Crystal  Space group  System  Functional  Volume per atom [Å³ per atom]  experiment
CuGaF₄  R3̄m  -  SevenNet-l3i5 (machine-learned potential)  11.3  -
MgCdZn₈Se₁₀  P3m1  +3% biaxial strain in the (10-10) plane  r²SCAN  24.5  -
α-WSnO₄  -  +2.4% biaxial strain in the (010) plane  CHGNet 0.3.0 (machine-learned potential)  14.9  unstrained WSnO4 (Pnna): volume = 13.65 Å³/atom (diffraction)
Pt2GeSi  Pmc21  +3% biaxial strain in the (001) plane  r²SCAN  16.3  -
trigonal Se  P3₂21  -0.5% biaxial strain in the (0001) plane  PBE+D3  25.7  unstrained Se (P3121): volume = 26.10 Å³/atom (diffraction)
AgCu₂Al₂  R3m  -  AM05  14.0  -
CdZrCSe  P3m1  -1% uniaxial strain along [0001]  r²SCAN  22.8  -
HfTaC₂  Cm  -3% biaxial strain in the (001) plane  MACE-MPA-0 (machine-learned potential)  11.3  -
ordered W₀.₅Mo₀.₅N  P3m1  -1.2% biaxial strain in the (0001) plane  GGA-PBE  11.7  -
BiSb₃SeTe₅  Cm  -3% biaxial strain in the (001) plane  PET-MAD-S 1.6+D3(BJ) (machine-learned potential)  31.4  -
MgCdGe2O6  R3  -  SevenNet-l3i5+D3(BJ) (machine-learned potential)  10.7  -
ordered GaP₀.₂₅As₀.₇₅  Pm  -  PBE+D3(BJ)  22.7  -
Ni₃Sn₂Sb₂  C2/m  +2% biaxial strain in the (001) plane  GGA-PBE  19.1  -
Mg₂Cd₂SSeTe₂  Pmm2  -0.5% biaxial strain in the (001) plane  GGA-PBE  30.3  -
AlCNi₃  Pm3̄m  -0.75% biaxial strain in the (001) plane  MACE-MPA-0 (machine-learned potential)  10.6  -
Cd₅ZnS₅Se  P2  +3% uniaxial strain along [001]  GGA-PBEsol  24.4  -
AgAu₂Sn  F4̄3m  -  RPBE  20.5  -
Ir₅Ni₂Pt  Pm  at 6 GPa  MACE-MPA-0 (machine-learned potential)  13.6  -
CdHgZnTe₃  Imm2  -3% biaxial strain in the (001) plane  CHGNet 0.3.0 (machine-learned potential)  33.8  -
Ge₅Si₇  Cm  +0.5% biaxial strain in the (001) plane  GFN1-xTB (tight binding)  23.0  -
ZB InAs  -  +1.5% biaxial strain in the (110) plane  GGA-PBE  30.0  unstrained InAs (F-43m): volume = 27.79 Å³/atom (diffraction)
In₂CoNiBi₂  R3m  +2.25% uniaxial strain along [0001]  GGA-PBE  22.5  -
AuCu₃Sn₄  C2/m  -  PW91  20.4  -
L12 MnPd₃  -  -  GGA-PBE  15.1  MnPd3 (I4/mmm): volume = 14.83 Å³/atom (diffraction)